Simulation summary

PET-OMat-S (machine-learned potential) predicts that paraelectric lithium niobate (+1% (11-20) biaxial strain) has an atomic volume of 11.2 Å³/atom. In the lab, unstrained LiNbO3 (R-3c) shows a volume of 10.29 Å³/atom (diffraction). PBE gives Ni2Pt3Co3 (space group #160) an electronic density of states near the Fermi level (within about 0.2 eV) of 1.207 states/eV per atom, a spin polarisation near the Fermi level of -66.03 % and a largest single-site spin moment (m_max) of 1.983 μ_B. LDA predicts that HfRhSiP (space group P4/nmm) (remark: doubtful: it includes the strain energy of another functional's geometry) has a formation enthalpy of -0.86 eV atom⁻¹. PBE+D3(BJ) predicts that ordered In0.5Ga0.5Se (space group #160) has an atomic volume of 26.7 Å³/atom. PBE predicts that cubic perovskite lanthanum ferrite has a net magnetization of 0.63 μ_B/atom. Experiment gives LaFeO3 (orthorhombic perovskite, Pnma) a saturation moment per atom of 0.0088 μB (single crystal, in a saturating field, weak ferromagnetic moment of canted antiferromagnet). rev-vdW-DF2 gives MoWS2Te2 (space group #187) (+1.8% shear, axes [11-20] and [1-100]) an avg. NN distance r_NN of 2.576 Å, a minimum distance from S to its nearest neighbors of 2.443 Å and a longest S–neighbour distance in the first coordination sphere of 2.460 Å. WC gives 2H-silicon carbide (space group #186) (at a pressure of 10 GPa) an atomic volume of 10.1 Å³/atom. When SiC (P63mc) at ambient pressure is measured, the volume is 10.34 Å³/atom (diffraction). r2SCAN gives Al2NP (space group #156) (-2.25% (10-10) biaxial strain, out-of-plane dimension fixed) a strain energy E_s of 15.43 meV/atom and a direction-averaged in-plane stress σ_ip (positive for tension) of -7.617 GPa. r2SCAN gives InB2N3 (space group #36) (-1.5% (100) biaxial strain) a strain energy E_s of 8.809 meV/atom and a direction-averaged in-plane stress σ_ip (positive for tension) of -11.65 GPa. PET-OMat-S (machine-learned potential) gives alpha-quartz GeO2 (space group P3121) an atomic volume of 14.4 Å³/atom. As measured, GeO2 (P3121) has a volume of 13.53 Å³/atom (diffraction). PBEsol predicts that TiY2O5 (space group #63) has a calculated smallest valence-to-conduction band gap at the same k-point of 3.258 eV. PBEsol predicts that CdSiMoO6 (space group #149) has a bulk modulus B_0 of 141 GPa. WC gives Ni3Pt2Fe3 (space group #99) an electronic density of states near the Fermi level (within about 0.2 eV) of 0.936 states/eV per atom, a spin polarisation near the Fermi level of -33.69 % and a largest single-site spin moment (m_max) of 2.786 μ_B. PBE gives Ba3C (space group P63/mcm) (+1% biaxial strain in the (0001) plane) a cell length a of 7.856 Å, a lattice constant c of 7.367 Å, a density of 3.576 g/cm3, an avg. NN distance r_NN of 2.818 Å, a minimum distance from Ba to its nearest neighbors of 2.818 Å and a longest Ba–neighbour distance in the first coordination sphere of 2.818 Å. PBEsol predicts that ordered Sc0.75Ga0.25N (space group #65) has an atomic volume of 10.8 Å³/atom. SevenNet-0 (machine-learned potential) gives SnCd3Sc2O8 (space group #8) an atomic volume of 14.4 Å³/atom. PBE+D3(BJ) gives GaSbSTe2 (space group #160) a minimum optical phonon frequency ω_min at the Γ point (imaginary modes negative) of 30.63 cm-1. PBEsol predicts that Au6Cs4S5 (space group #157) (uniaxially strained by -1.5% along [11-20], zero transverse strain) has a strain energy E_s of 0.542 meV/atom and a σ_uniaxial (tensile > 0) of -0.327 GPa. PET-OMat-S (machine-learned potential) gives Al2CuNi (space group #160) a C44 of 47.86 GPa, a Poisson's ratio from the Hill-averaged bulk and shear moduli of 0.332, a polycrystalline longitudinal elastic wave velocity v_l of 5.707 km s⁻¹, a shear sound speed (polycrystalline) of 2.859 km s⁻¹ and a Debye temperature (elastic) of 402.3 K. PBEsol predicts that SnInAg5Sb (space group #25) (-3% (001) biaxial strain) (remark: doubtful) has a longest Sn–neighbour distance in the first coordination sphere of 3.291 Å. PW91 predicts that SrRuO3 (SRO) (space group #140) has a net magnetization of 0.39 μ_B/atom. When SrRuO3 (Pnma) is measured, the net moment is 0.324 μB/atom (roughly, extrapolated to 0 K, by SQUID magnetometry, on a single crystal). GLLB-SC predicts that AlGaIn2N4 (space group #6) (uniaxially strained by +2% along [010], zero transverse strain) has a m_e* of 0.14 m0. PBE gives scheelite lanthanum niobate (+3% (001) biaxial strain) a calculated bandgap of 3.98 eV. In experiments on unstrained LaNbO4 (monoclinic fergusonite, C2/c), the band gap is 4.35 eV (powder, UV-vis diffuse reflectance). MACE-MPA-0+D3(BJ) (machine-learned potential) predicts that ordered Sn0.5Si0.5O2 (space group #216) has an atomic volume of 22.8 Å³/atom. SevenNet-l3i5 (machine-learned potential) gives SnIn2CdO6 (space group #187) a formation enthalpy of -1.30 eV atom⁻¹. r2SCAN gives Hf2LaKO6 (space group #38) a harmonic average of the effective mass of holes over crystal directions of 1.407 m0. rSCAN predicts that TiSiN (space group #119) (remark: doubtful: it includes the strain energy of another functional's geometry) has a formation enthalpy of -0.63 eV atom⁻¹. PBEsol gives hcp cadmium (at a pressure of 4 GPa) a (V − V_0)/V_0 of -5.595 %. HSEsol predicts that a two-dimensional crystal of Sc2SeTe2 has a conduction band minimum below the vacuum level of 4.87 eV. PBEsol gives VInBa2O6 (space group #123) a formation enthalpy of -2.47 eV atom⁻¹. PBE predicts that In3Ga3N4As2 (space group P3m1) (+2.25% uniaxial strain along [0001]) has an electronic density of states near the Fermi level (within about 0.4 eV) of 0.190 states/eV per atom. PBE gives B4SbP3 (space group #215) an atomic volume of 13.2 Å³/atom.